Experimentally, NiCO3 (R-3c) has an ordered moment of 1.9 μB (for Ni, at 4.5 K, by neutron diffraction, on a powder).
Q: What does GGA-PBEsol give for NiCO3 (space group R-3c) (+3% shear strain between [11-20] and [1-100])?
A: The largest spin moment on one atom is 1.508 μB, the energy relative to the unstrained cell is 2.481 meV/atom and the shear stress is 3.018 GPa.

Task: estimate the r²SCAN result for a freestanding sheet of stannic selenide (in the unit cell of ZrSe2).
Answer: ionization energy 6.3 eV

Task: estimate the GGA-PBE result for LaFeZn (space group #6).
Answer: lattice constant a 7.300 Å, lattice constant b 4.083 Å, lattice constant c 16.35 Å and β of the conventional cell 90.00 °

Task: estimate the PBE+U result for Ni2OF2 (space group #137).
Answer: energy of formation -1.6 eV/atom

Q: What does r²SCAN give for SrCa3Si8 (space group C222) (-1.2% uniaxial strain along [010])?
A: The lattice constant a is 6.139 Å, the lattice constant b is 13.40 Å, the lattice constant c is 6.149 Å, the density is 2.841 g/cm³, the mean distance to the nearest neighbour is 2.562 Å and the shortest distance from Sr to its first shell of neighbours is 3.133 Å.

Task: estimate the GGA-PBEsol result for TiWTa2 (space group #12) (C2/m ordered phase, 44% dissimilar pairs).
Answer: density of states within about 0.4 eV of the Fermi level 1.254 states/eV per atom

Q: What does GGA-PBEsol give for W5Ge4Si6 (space group Cm) (+2% biaxial strain in the (001) plane, other dimensions held)?
A: The mean distance to the nearest neighbour is 2.627 Å, the shortest distance from Ge to its first shell of neighbours is 2.621 Å and the longest distance from Ge to its first shell of neighbours is 2.795 Å.

Q: What does LDA give for carborundum (space group #25) ((100)-plane biaxial strain: +1.5%)?
A: The density of states within about 0.4 eV of the Fermi level is 0.136 states/eV per atom.

Q: What does r2SCAN+SOC give for TiZrGe (space group #63) ((001)-plane biaxial strain: +1.2%) (remark: doubtful: it includes the strain energy of another functional's geometry)?
A: The energy relative to the unstrained cell is -1.625 meV/atom.

In experiments on TiS2 (C2/m), the volume is 39.12 Å³/atom (diffraction).
Task: estimate the GFN1-xTB (tight binding) result for cubic titanium disulphide (space group #227).
Answer: volume 19 Å³/atom

Task: estimate the GFN1-xTB (tight binding) result for GaAlAs2 (space group #8) (under uniaxial strain of -0.75% in the [100] direction).
Answer: energy relative to the unstrained cell 0.386 meV/atom and uniaxial stress, positive in tension -0.714 GPa

Task: estimate the GGA-PBE result for Au2B3 (space group #194) (remark: doubtful).
Answer: lattice constant c 15.24 Å

Task: estimate the LDA result for Y3Al2 (space group #136) (under uniaxial strain of +1.2% in the [001] direction).
Answer: density of states within about 0.4 eV of the Fermi level 1.162 states/eV per atom, energy relative to the unstrained cell 0.810 meV/atom and uniaxial stress, positive in tension 0.936 GPa

Task: estimate the rVV10 result for Pb2Si3C3Sn2 (space group P3m1).
Answer: computed band gap 0.0 eV

Q: What does PBE+U give for NaFeCrF6 (space group #1)?
A: The largest spin moment on one atom is 3.790 μB.

Q: What does GGA-PBEsol give for CdMg4SSe4 (space group #44)?
A: The hole mass (harmonic mean over directions) is 0.475 m_e.

As measured, Cu2FeSnS4 (I-42m) has a formation enthalpy of -417.3 kJ/mol (298.15 K, calorimetry of reaction from binary sulfides).
Q: What does GGA-PBEsol give for copper iron tin sulphide (space group #42)?
A: The energy of formation is -0.4 eV/atom.

Task: estimate the GGA-PBE result for Sn2GeSi3N8 (space group Pm) (-3.6% uniaxial strain along [001]).
Answer: longest distance from Sn to its first shell of neighbours 2.085 Å and mean transverse strain 1.032 %

Q: What does PET-OMat-S (machine-learned potential) give for Zn6MnO8 (space group #225)?
A: The bulk modulus is 146 GPa.

Q: What does GGA-PBEsol give for Ga2AlP3 (space group I-4m2) (+1% uniaxial strain along [100])?
A: The lattice constant c is 16.25 Å, the density is 3.532 g/cm³, the mean distance to the nearest neighbour is 2.360 Å, the shortest distance from P to its first shell of neighbours is 2.357 Å, the longest distance from P to its first shell of neighbours is 2.369 Å and the mean transverse strain is -0.242 %.

Task: estimate the GGA-PBEsol result for a freestanding sheet of TiPSe3 (remark: doubtful).
Answer: density of states at the Fermi level 0.418 states/eV per atom, spin polarisation near the Fermi level -21.74 % and largest spin moment on one atom 0.722 μB

Task: estimate the PBE0 result for cubic perovskite lead hafnium oxide (starting symmetry: Pmmm).
Answer: energy relative to the Pm-3m structure 0.00 meV/atom

Task: estimate the GGA-PBE result for ZrTa2C3 (space group #10) (remark: doubtful: it includes the strain energy of another functional's geometry).
Answer: energy relative to the P21/m order 16.03 meV/atom

Task: estimate the PET-MAD-S 1.6 (machine-learned potential) result for Hg2Sb2Te5 (space group #156) (P3m1 ordered phase, 29% dissimilar pairs).
Answer: energy of formation -0.1 eV/atom